Computed values

DD-r²SCANH with spin-orbit coupling predicts that SnSeS [P21/c] has a theoretical band gap of 2.65 eV. Experiment gives SnSeS (alloy, P-3m1) a band gap of 1.59 eV (nanostructure, diffuse reflectance).
hybrid DFT (HSE06) gives Au₄Sb₂O₅ [No. 52] a theoretical band gap of 2.41 eV.
B3LYP predicts that Pb7NiTi8O24 [Pm] has a theoretical band gap of 3.74 eV.
DFT (r2SCAN) predicts that NiCu3 [Cmmm] has a theoretical band gap of 0.00 eV. Measurements on Cu0.75Ni0.25 (alloy, Fm-3m) find a band gap of 0 eV (metallic, no gap).
hybrid DFT (HSE06) gives Sr₂₃PtNb₄O₃₂ [No. 8] a theoretical band gap of 2.80 eV.
r²SCAN+U gives Ba₁₆Sc₇TiMo₈O₄₈ [No. 42] a theoretical band gap of 0.56 eV.
r²SCANh gives Ca₂₃PdSn₄O₃₂ [No. 65] a theoretical band gap of 2.62 eV.
r²SCAN+rVV10 predicts that CsGaSe₃ [No. 14] has a theoretical band gap of 2.06 eV. In the lab, CsGaSe3 (P21/c) shows a band gap of 2.17 eV (monoclinic, one-dimensional chains with diselenide units, powder, UV/vis diffuse reflectance).
DFT (r2SCAN) gives TiTa3C4 [Pm-3m] a theoretical band gap of 0.00 eV.
hybrid DFT (HSE06) gives MgHgSeS [No. 156] a theoretical band gap of 1.28 eV.
hybrid DFT (HSE06) predicts that Bi2CdO4 [I41/amd] has a theoretical band gap of 4.07 eV.
r²SCAN+rVV10 gives Gd₃AlO₆ [No. 36] a theoretical band gap of 4.42 eV.
r²SCAN+U predicts that In₃CrO₆ [No. 148] has a theoretical band gap of 1.83 eV.
hybrid DFT (HSE06) predicts that LiSr₂ReN₄ [No. 11] has a theoretical band gap of 2.86 eV.
DFT (r2SCAN) gives Y₆SbS₄ [No. 12] a theoretical band gap of 0.00 eV.
DFT (r2SCAN) gives Hf₁₆Zr₁₆Ni [No. 123] (no spin) a theoretical band gap of 0.00 eV.
DFT (r2SCAN) predicts that Y₂Pt₂In [No. 127] has a theoretical band gap of 0.00 eV.
hybrid DFT (HSE06) predicts that Zr₁₂Al₈N₃ [No. 155] has a theoretical band gap of 0.00 eV.
DFT (r2SCAN) gives Y₄Mo₄O₁₁ [No. 55] a theoretical band gap of 0.30 eV.
hybrid DFT (HSE06) gives In₂SbP [No. 122] a theoretical band gap of 0.70 eV.
hybrid DFT (HSE06) gives Sc₂OSe₂ [No. 12] a theoretical band gap of 1.97 eV.
G0W0 with spin-orbit coupling gives YPS₄ (yttrium thiophosphate) [No. 2] a theoretical band gap of 3.60 eV.
hybrid DFT (HSE06) gives Rb₃Br₂Cl [No. 123] a theoretical band gap of 5.51 eV.
hybrid DFT (HSE06) gives Ga₇Te₁₀ [No. 155] a theoretical band gap of 1.59 eV.
DFT (r2SCAN) gives farringtonite-type MgCo₂(PO₄)₂ a theoretical band gap of 2.07 eV.
r²SCAN+U gives LiNiSnO₄ [No. 74] a theoretical band gap of 0.54 eV.
DFT (r2SCAN) gives Ti₈W₂Ir [No. 12] a theoretical band gap of 0.00 eV.
hybrid DFT (HSE06) gives TlO(OH) [No. 31] a theoretical band gap of 1.17 eV.
hybrid DFT (HSE06) predicts that BaPbSi₂O₆ [No. 4] has a theoretical band gap of 4.88 eV.
hybrid DFT (HSE06) gives La₂W₂O₉ [No. 2] a theoretical band gap of 4.48 eV.
GW (G0W0 from HSE06) predicts that TiAl₈C₇ [No. 166] (start: HSE06) has a theoretical band gap of 0.48 eV.
PBE0 gives BaLa₂F₈ [No. 2] (no spin) a theoretical band gap of 10.21 eV.